chalcopyrite AgInSe2: theory against experiment

Melting point
- calculated, r2SCAN meta-GGA: 1022 K
- expt.: 780 °C, or 1053 K

Lattice constant c
- calculated, DFT (PBE): 12.07 Å
- calculated, r2SCAN meta-GGA: 11.87 Å
- calculated, HSE06 hybrid DFT: 11.89 Å
- calculated, revPBE: 12.16 Å
- calculated, r²SCANh: 11.84 Å
- calculated, revPBE+D3: 11.78 Å
- calculated, LAK: 12.05 Å
- calculated, PBE0: 11.88 Å
- calculated, vdW-DF-cx: 11.84 Å
- calculated, RPBE: 12.21 Å
- calculated, revTPSS: 11.89 Å
- calculated, DFT (PBEsol): 11.88 Å
- calculated, rev-vdW-DF2: 11.94 Å
- calculated, DFT-LDA: 11.77 Å
- expt.: 11.712 Å (diffraction)

Debye temperature
- calculated, r²SCAN+rVV10: 162.6 K
- calculated, DFT (PBE): 174.6 K
- calculated, PET-OMAD-S (machine-learned potential): 171.3 K
- calculated, DFT-LDA: 172.3 K
- calculated, r2SCAN meta-GGA: 171.9 K
- calculated, DFT (PBEsol): 175.4 K
- calculated, SOGGA: 173 K
- calculated, r²SCAN+D3(BJ): 166.1 K
- expt.: 138 K (chalcopyrite, single crystal)

Static dielectric constant
- calculated, r2SCAN meta-GGA: 11.4
- expt.: 11.94 (chalcopyrite, in the basal plane)
- expt.: 10.73 (chalcopyrite, along c)

Bulk modulus
- calculated, r²SCAN+D3(BJ): 53.68 GPa
- calculated, PET-OMAD-S (machine-learned potential): 51.1 GPa
- calculated, DFT-LDA: 59.76 GPa
- calculated, DFT (PBE): 44.68 GPa
- calculated, SOGGA: 55.85 GPa
- calculated, r2SCAN meta-GGA: 51 GPa
- calculated, r²SCAN+rVV10: 54 GPa
- calculated, DFT (PBEsol): 54.05 GPa
- expt.: 42 GPa (chalcopyrite)

Lattice constant a
- calculated, r2SCAN meta-GGA: 6.151 Å
- calculated, rVV10: 6.231 Å
- calculated, vdW-DF-cx: 6.113 Å
- calculated, DFT-LDA: 5.986 Å
- calculated, DFT (PBE): 6.195 Å
- calculated, DFT (PBEsol): 6.063 Å
- calculated, r²SCAN+rVV10: 6.124 Å
- calculated, optB86b-vdW: 6.149 Å
- calculated, r²SCAN+D3: 6.125 Å
- calculated, HSE06 hybrid DFT: 6.166 Å
- calculated, BEEF-vdW: 6.282 Å
- calculated, SCAN: 6.126 Å
- calculated, r²SCANh: 6.149 Å
- calculated, PBE0: 6.164 Å
- expt.: 6.102 Å (chalcopyrite, 298 K)
- expt.: 6.095 Å (chalcopyrite, 298 K)